Measurements on PtS2 (P-3m1) find a volume of 18.26 Å³/atom (diffraction). At the rev-vdW-DF2 level, 1T-PtS2 (space group P-3m1) shows an average volume per atom of 18.6 Å^3/atom.

At the PET-MAD-S 1.6 (machine-learned potential) level, Fr$_2$PdH$_6$ (space group No. 225) shows an average volume per atom of 23.7 Å^3/atom.

At the LDA level, ordered LiGa$_{0.5}$Al$_{0.5}$Se$_2$ (space group No. 121) shows an average volume per atom of 22.0 Å^3/atom.

At the B3LYP level, ordered Mg$_{0.5}$Zn$_{0.5}$KHF$_2$ (space group No. 139) shows an average volume per atom of 13.8 Å^3/atom.

According to HSE06, PbInN (space group No. 129) has an average volume per atom of 20.6 Å^3/atom.

According to LDA, ordered Cs$_{1.5}$Rb$_{0.5}$S (space group No. 115) (at p = 0.5 GPa) has an average volume per atom of 38.3 Å^3/atom.

According to LDA, HgScAu$_2$Si$_2$ (space group No. 187) has an average volume per atom of 17.5 Å^3/atom.

According to optB86b-vdW, LaYV$_2$O$_8$ (space group No. 82) has an average volume per atom of 12.6 Å^3/atom.

In the lab, unstrained TiPdGe (P-62m) shows a volume of 15.52 Å³/atom (293 K, diffraction). At the PBEsol level, half-Heusler TiPdGe ((110) in-plane biaxial strain of -1.5%) shows an average volume per atom of 16.7 Å^3/atom.

At the HSE06 level, VSnO4 (space group I41md) shows an average volume per atom of 10.8 Å^3/atom.

According to r²SCAN, Sr$_2$BiSbO$_6$ (space group No. 148) (at p = 8 GPa) has an average volume per atom of 14.0 Å^3/atom.

At the MACE-MPA-0 (machine-learned potential) level, Mo$_2$IrCu (space group No. 69) shows an average volume per atom of 14.4 Å^3/atom.